Computed values

Cd3Sb2P4 [P-43m] by PBE → volume 27.1 Å³ per atom
ordered Cd0.5Hg0.5Te [R3m], (11-20) facet, 9.2 Å thick film by PBEsol → calculated smallest direct gap 0.945 eV
In4Ga2P3As3 [Cm] by PBE → calculated band gap 0.00 eV
SrAl2Si2 [P-3m1] by PBE → density of states within about 0.4 eV of the Fermi level 0.145 states/eV per atom
ordered Mg0.5Zn0.5O [P-4m2] by PBE+D3(BJ) → calculated widest gap near the Fermi level 1.841 eV, calculated gap between filled and empty levels 1.841 eV [experiment: Mg0.5Zn0.5O (alloy, P63mc): band gap 4.5 eV (film)]
Hf2TiSnO8 [Immm] by PBE → hole mass (harmonic mean over directions) 1.872 m_e
SrCaMg2O8 [P-1] by PBE → hole mass (harmonic mean over directions) 1.408 m_e
γ-Si3N4 [Fd-3m], neutral silicon vacancy (4-fold site), supercell of 28 atoms by r²SCAN (remark: doubtful: the cell, or its vacuum, may be too small for this result) → mean outward shift of the defect site's first shell of neighbours 0.318 Å, largest shift of a host atom 0.333 Å
W3GeSi5 [Fmm2], (100) facet, 9.1 Å thick film by MACE-MPA-0 (machine-learned potential) → surface energy 1.82 J/m²
beta-tin Si, (001) facet, 16.5 Å thick film by revPBE → calculated band gap 0.00 eV [experiment: bulk Si (cubic, Fd-3m): band gap 1.11 eV]
LuAl3O6 [R3], neutral lutetium vacancy, supercell size: 40 atoms, reference: pure elements by PBEsol (remark: doubtful) → defect formation energy 12.97 eV
In3GaTe2Se2 [Cm] by PBE+D3(BJ) → lattice constant a 17.26 Å, lattice constant b 4.099 Å, lattice constant c 7.113 Å, density 5.533 g/cm³, mean distance to the nearest neighbour 2.652 Å, β of the conventional cell 99.36 °